First-principles data

Compound  Symmetry  Theory  Result  experimental value
NaCeP2Se6  P21/c  rev-vdW-DF2  energy of formation -0.74 eV/atom  -
ZnCr2Se4  Fd-3m  optB86b-vdW  spin moment of Cr 2.82 μB  ordered moment = 3 μB (for Cr, 4.2 K)
natisite-type Li2TiGeO5  -  BLYP  calculated least direct gap 3.69 eV  -
haydeeite (Cu3Mg(OH)6Cl2)  -  PBE0  volume 11.0 Å³/atom  volume = 10.88 Å³/atom (293 K, diffraction)
Ca2AlNbO6  P21/c  revPBE  electronic permittivity 4.57  -
Mg3Al2Si3O12 garnet  -  SCAN  isotropic shear modulus 94.1 GPa; isotropic Young's modulus 240 GPa; isotropic Poisson's ratio 0.277; elastic constant C11 309 GPa; elastic constant C12 115 GPa; elastic constant C13 115 GPa  shear modulus = 92 GPa (295 K, Voigt-Reuss-Hill average of measured elastic constants), Poisson's ratio = 0.274 (295 K, Voigt-Reuss-Hill average of measured elastic constants), C11 = 295 GPa (pyrope, garnet, single crystal, 298 K), C12 = 111 GPa (pyrope, single crystal, 298 K, adiabatic)
C15 CsBi2  -  r²SCAN  cohesive energy 2.10 eV per atom  -
barium yttrium tantalate  Fm-3m  r²SCAN  energy of formation -3.48 eV/atom  -